Simulation summary

* Mg3RhAl3Si2 (P-62m): HISS calculated bandgap energy 0.00 eV
* RbBS2, (11-20) surface slab, about 8 Å thick, with Cs for the outermost Rb: sX-LDA calculated bandgap energy 3.29 eV
* alpha-tin selenide (Pnma): PBE0 calculated bandgap energy 1.85 eV; vs measured: band gap 0.9 eV (approximate)
* rhombohedral intermetallic NiAg2Cu4 (R3m): HSEsol calculated bandgap energy 0.00 eV
* orthorhombic Au2RbAsS4(001) (I222), 8.6 Å film: HISS calculated bandgap energy 3.30 eV
* hexagonal intermetallic Y3PtAu2In3 (P-62m): r²SCAN+SOC calculated bandgap energy 0.00 eV
* tetragonal intermetallic Nb4VIr5(110) (P4/mmm), 8.0 Å film: HSE12 calculated bandgap energy 0.00 eV
* K2N2Cl (C2/m): DFT-HSE06 calculated bandgap energy 0.00 eV
* monoclinic Co4P4Te3Se (Pc): GW (G₀W₀@PBEsol) calculated bandgap energy 0.71 eV
* tetragonal PtSe (platinum selenide) (P42/m): DFT-HSE06 calculated bandgap energy 0.97 eV
* cubic intermetallic NbIrCuAl(110) (F-43m), 6.5 Å film: N12-SX calculated bandgap energy 0.00 eV
* HfZrNb2Sn2 (I4mm), (100) surface, 6.0 Å film: DFT-HSE06 calculated bandgap energy 0.00 eV
* orthorhombic intermetallic BaNiGa2(001) (Cmcm), 7.1 Å film: DFT-PBEsol calculated bandgap energy 0.00 eV
* orthorhombic bismuth manganite(100), 5.6 Å film: HISS calculated bandgap energy 2.11 eV; vs measured: bulk BiMnO3 (monoclinic distorted perovskite, C2/c): band gap 0.9 eV (powder, soft X-ray emission and absorption)
* In4NP3, (11-20) surface slab, about 10 Å thick, with As for the outermost P: HISS calculated bandgap energy 1.55 eV
* hexagonal intermetallic Ni2Sn3(0001) (P63/mmc), 6.2 Å film: DFT-HSE06 calculated bandgap energy 0.00 eV